Simulation summary

Formula	Symmetry	Case	Theory	Remark	Result	experiment
Al2CsF8K	P-4m2, tetragonal	superlattice with 1/1 periodicity	PET-MAD-S 1.6 (machine-learned potential)	-	formation energy per atom -3.53 eV/atom	-
CGe	-	sheet, two monolayers in the same orientation, carbon above carbon	LDA	-	bilayer binding energy 0.071 J/m²	-
NbMo3	R-3m	-	PET-OMat-S (machine-learned potential)	-	formation energy per atom -0.06 eV/atom	-
Bi2SeTe2	-	sheet, parallel-stacked bilayer, Te on top of Se	HSE06	-	calculated band-gap energy 0.80 eV	-
Al4BaCaPb2Si2	P3m1, trigonal	superlattice with 1/1 periodicity	MACE-MPA-0 (machine-learned potential)	-	incompressibility 43 GPa	-
CGaY3	Pm-3m, cubic	-	r2SCAN	-	lattice constant a 4.856 Å; density 5.054 g cm⁻³; mean NN distance 2.629 Å; average distance from Ga to its 12 nearest neighbors 3.434 Å	-
BeFeNiSi	F-43m, cubic	-	LDA	-	DOS near EF (about ±0.4 eV) 0.463 states/eV per atom	-
AlMoN2	P3m1, trigonal	-	SevenNet-l3i5 (machine-learned potential)	-	formation energy per atom -0.64 eV/atom	-
Ti2PdPtGeSi	Pmm2	1 + 1 superlattice	revTPSS	-	effective mass of electrons 1.17 m₀	-
Br3Cs2I3V2	P-3m1, trigonal	superlattice with 2/2 periodicity	RPBE	not the ground state; doubtful: it includes the strain energy of another functional's geometry	formation energy per atom -1.35 eV/atom	-
CdSe2Zn	P-4m2, tetragonal	-	HSE06@PBE	-	calculated band-gap energy 1.55 eV	CdSe2Zn (alloy, F-43m): band gap = 2.1 eV (experimental value quoted from Adachi's 2009 compilation)
PtSTe	P3m1, trigonal	-	PBE	doubtful: it includes the strain energy of another functional's geometry	formation energy per atom -0.27 eV/atom	-
PtSe2	-	sheet, 2L, θ = 180°, Se aligned over a deeper Se atom	PBE+D3(BJ)	-	lattice constant a 3.718 Å; mean NN distance 2.517 Å; vertical distance between the top and bottom atoms 7.924 Å; spacing d between monolayer centers in the bilayer 5.287 Å	-
Ga3AlP2Sb2	Cm	-	r2SCAN	-	average distance from Sb to its 4 nearest neighbors 2.604 Å	-
AsBaNi2P	Cmmm, orthorhombic	superlattice with 1/1 periodicity	PBE	-	formation energy per atom -0.73 eV/atom	-
CdHgZn2Se2Te2	Pmm2	2 + 2 superlattice	PBEsol	-	average distance from Hg to its 4 nearest neighbors 2.725 Å	-